Calculated properties

Compound & Space group & System & Functional & Remark & Mean atomic volume [Å^3/atom] & expt. \\
\hline
BaCaTi2O6 & Pm & at 12 GPa & rigid-ion Morse (force field) & doubtful & 11.4 & - \\
rock-salt VC & Fm-3m & -2% biaxial strain in the (001) plane & LDA & - & 8.3 & unstrained VC (Fm-3m): volume = 9.14 Å³/atom (diffraction) \\
IrMn intermetallic & P4/mmm & +2.4% biaxial strain parallel to (001) & LDA & - & 12.6 & unstrained IrMn (P4/mmm): volume = 13.53 Å³/atom (diffraction) \\
Na2Sr6BiSbO12 & R-3 & - & PBE & - & 15.4 & - \\
InGaAl2Sb4 & P1 & Cm order with 54% unlike pairs & r²SCAN & - & 30.7 & - \\
Pd2BiSb (palladium bismuth antimonide) & P-6m2 & - & PBE & - & 22.2 & - \\
NaZn4As3 (sodium zinc arsenide) & P4/mmm & - & PBEsol & - & 20.2 & NaZn4As3 (R-3m): volume = 20.61 Å³/atom (200 K, diffraction) \\
Sn & P4/nmm & - & PET-OMat-S (machine-learned potential) & - & 29.4 & Sn (I41/amd): volume = 27.05 Å³/atom (diffraction) \\